crystal; symmetry; measured; theory; result
monoclinic Sr5Lu8O17; C2/m; -; r²SCANh; "computed least direct gap 4.38 eV; density 8.24 g/cm³"
tetragonal Ba3CdON2; P4/mmm; -; r²SCANh; "computed least direct gap 1.13 eV; density 5.84 g/cm³; energy above competing phases 114 meV/atom"
orthorhombic Ba2YInTe5; Cmc21; band gap 1.36 eV (powder, diffuse reflectance); GGA-PBE; computed band gap 0.7 eV
Ba2ScSbO6; Fm-3m; -; r²SCAN; "energy to give off O2 6.56 eV per molecule; mass that the first step gives off as O2 8.9 %"
orthorhombic Na2Cd2O3; Imma; -; r²SCAN+U; net magnetic moment 0.0 μB per atom
orthorhombic TlOCl (thallium oxychloride); Pmmn; -; HSE06+D3; net magnetic moment 0.0 μB per atom
CsRb2YBr6; Pc; -; r²SCAN+rVV10; "density 3.70 g/cm³; energy above competing phases 24 meV/atom; cohesive energy 3.67 eV/atom"
tetragonal Ba2Pb5Bi; I4/mmm; -; r²SCAN; net magnetic moment 0.0 μB per atom
tetragonal TiV2H6; I4/mmm; -; r²SCAN; formation energy -0.3 eV per atom
tetragonal CsAu2Bi; P4/nmm; -; r²SCAN+rVV10; computed band gap 0.7 eV
rhombohedral MgSiF6 (magnesium hexafluorosilicate); R-3; -; r²SCAN; "density 3.08 g/cm³; energy above competing phases -60 meV/atom; cohesive energy 5.07 eV/atom"
monoclinic LiFeMo2O8; C2/m; LiFeMo2O8 (P-1): volume 13.14 Å³/atom (173 K, diffraction); r²SCAN+U; volume 13 Å³ per atom
trigonal RbCd2Bi2; P-3m1; -; r²SCAN; net magnetic moment 0.0 μB per atom
orthorhombic CeMoC2; Pnma; -; GGA-PBE; volume 14 Å³ per atom
orthorhombic Cs2RuAsH6; Imm2; -; r²SCAN; "density 4.18 g/cm³; cohesive energy 2.68 eV/atom"
Tl3BiSe3; R3m; -; r²SCAN+rVV10; "shear modulus 9 GPa; Young's modulus 25 GPa"
CrNiRh; Ama2; -; r²SCAN; net magnetic moment 0.0 μB per atom
tetragonal Nb2Be2Zn; P4/mbm; -; r²SCAN; formation energy -0.2 eV per atom
orthorhombic K2C2 (potassium carbide); Pnma; -; r²SCAN; "computed gap's slope with the logarithm of the volume -0.75 eV; gap's slope with pressure 38.3 meV per GPa; computed least direct gap's slope with the logarithm of the volume -0.76 eV"
PtSnI6; R3; -; HSE; computed band gap 1.0 eV
orthorhombic Sr2FeO3; Immm; -; r²SCAN+U; net magnetic moment 0.0 μB per atom
α-dibasic lead sulfate; -; volume 16.23 Å³/atom (diffraction); r²SCAN+rVV10; volume 16 Å³ per atom
hexagonal SrY2Zn2Bi4; P63/mmc; -; r²SCAN; "density 7.40 g/cm³; energy above competing phases 106 meV/atom; cohesive energy 3.10 eV/atom; states at Fermi level 0.07 per eV per atom"
orthorhombic Y2RuGa3; Cmcm; -; r²SCAN; formation energy -0.6 eV per atom